First-principles data

According to DFT (r2SCAN), Co₄ZrLu [#216] has a magnetic moment of 0.62 μB per atom.

According to DFT (r2SCAN), RuCaSi₃ [#107] has a magnetic moment of 0.00 μB per atom.

At the r2SCAN+rVV10 level, Sn₅Te₇ [#12] shows a volume of 32.5 Å³ per atom.

According to hybrid DFT (HSE06), SrLaAlTiO6 [F-43m] has a theoretical least direct gap of 4.46 eV.

At the vdW-DF-cx level, ScBiS₃ [#160] shows a magnetic moment of 0.00 μB per atom.

According to r2SCAN+rVV10, a Cu₃RbSe₂(101̄0) slab [#166] (remark: perhaps lowered by a distortion) has a surface energy of 0.24 J/m².

According to DFT (r2SCAN), IrLaCa₄ [#87] has a shear modulus of 14 GPa and a Young's modulus of 36 GPa.

At the r2SCAN+U level, SnTi₂Cu₃Na₆O₁₂ [#12] shows a volume of 10.9 Å³ per atom.

According to hybrid DFT (HSE06), MoWMgN₄ [#10] has a theoretical least direct gap of 2.25 eV.

According to strained cells' levels (r2SCAN, without spin-orbit coupling), Cu2AgSnP7 [P21] has an electrons' deformation potential of 2.3 eV.

Experiment gives SbF3 (Ama2) a formation enthalpy of -217.2 kcal/mol (298 K). At the DFT (r2SCAN) level, antimony trifluoride (SbF₃) [#221] shows a formation energy of -2.30 eV per atom.

At the r2SCAN+U level, FeAlF6 [R-3] shows a volume of 11.6 Å³ per atom.

According to DFT (r2SCAN), a Zn₃CdMg₂Sr₃Sb₆(001) slab [#62] has a surface energy of 0.48 J/m².

According to DFT (r2SCAN), InY₂N₃ [#71] has a theoretical least direct gap of 2.09 eV.

According to DFT (r2SCAN), Al₃Na₃Te₂O₁₂ [#230] has a density of 4.37 g/cm³ and a cohesive energy of 4.84 eV/atom.

As measured, CdTe (F-43m) has a thermal conductivity of 0.06 W/(cm K) (zincblende). At the Boltzmann equation in r2SCAN+rVV10 level, cadmium telluride (CdTe) (temperature: 300, grain: 50) shows a mean lattice thermal conductivity at 300 K by the Boltzmann equation in r2SCAN of 5.50 W/(m K), a lattice thermal conductivity in its worst direction at 300 K by the Boltzmann equation in r2SCAN of 5.50 W/(m K), a ratio of the best direction's lattice thermal conductivity to the worst's at 300 K by the Boltzmann equation in r2SCAN of 1.00, a mean width of the phonons, as a share of their frequency, at 300 K by the Boltzmann equation in r2SCAN of 2.71 %, a share of the lattice thermal conductivity that is tunnelling between modes at 300 K by the Boltzmann equation in r2SCAN of 1.64 % and a mean lattice thermal conductivity in r2SCAN with dispersion forces at 300 K in grains of 50 nm of 1.9 W/(m K).

According to r2SCAN+U, AlGa₃Mn₂O₈ [#166] has a bulk modulus of 188 GPa.

At the DFT (r2SCAN) level, a SnNb₂ZrH₆(105) slab [#139] shows a work function of 4.02 eV.

According to DFT (r2SCAN), sodium bismuth tungstate (NaBiW₂O₈) [#82] has a formation energy of -2.16 eV per atom.

According to DFT (r2SCAN), AuCuZr₂Hf₂ [#123] has a density of 11.15 g/cm³, an energy above competing phases of 18 meV/atom, a cohesive energy of 5.53 eV/atom and a states at Fermi level of 0.52 per eV per atom.

According to DFT (r2SCAN), Sc₄S₃ [#166] has a density of 3.45 g/cm³, an energy above competing phases of 27 meV/atom, a cohesive energy of 5.36 eV/atom and a states at Fermi level of 0.44 per eV per atom.

According to DFT (r2SCAN), BeSiO₃ [#21] has a magnetic moment of 0.00 μB per atom.

At the DFT (r2SCAN) level, Ir₆MnLi [#225] shows a volume of 13.7 Å³ per atom.

According to DFT (r2SCAN), Rh₃BiO₆ [#12] has a magnetic moment of 0.00 μB per atom.

According to r2SCAN+rVV10, the (201) surface of CdTe2 [Pa-3] has a surface energy of 0.43 J/m².

According to DFT (r2SCAN), TiGe₂O₆ [#162] has a bulk modulus of 249 GPa.

At the r2SCAN+D4, without spin-orbit coupling, averaged at 300 K, over all directions level, Si₆As₈Se₃ [#157] shows a mean hole mass of 0.59 mₑ.

In experiments on NiSi (Pnma), the volume is 12.09 Å³/atom (diffraction). At the DFT (r2SCAN) level, B31 nickel monosilicide shows a volume of 11.9 Å³ per atom.

At the AMSET (on r2SCAN's bands) level, WSnCaO₆ [#149] (wavelength: 193, thickness: 2000, diameter: 80, bias: 5, gap: HSE06, bands: semilocal) shows a mobility of electrons in the photodiode of 16.9 cm²/(V s) and a mobility of holes in the photodiode of 1.3 cm²/(V s).

According to DFT (r2SCAN), Zr₃Sc₄Ge₂N₁₀ [#164] has a formation energy of -1.57 eV per atom.

According to r2SCAN+rVV10, GaInSe₃ [#160] has a magnetic moment of 0.00 μB per atom.

According to hybrid DFT (HSE06), Zn2Ga2O5 [Cmcm] has a theoretical band gap of 2.91 eV.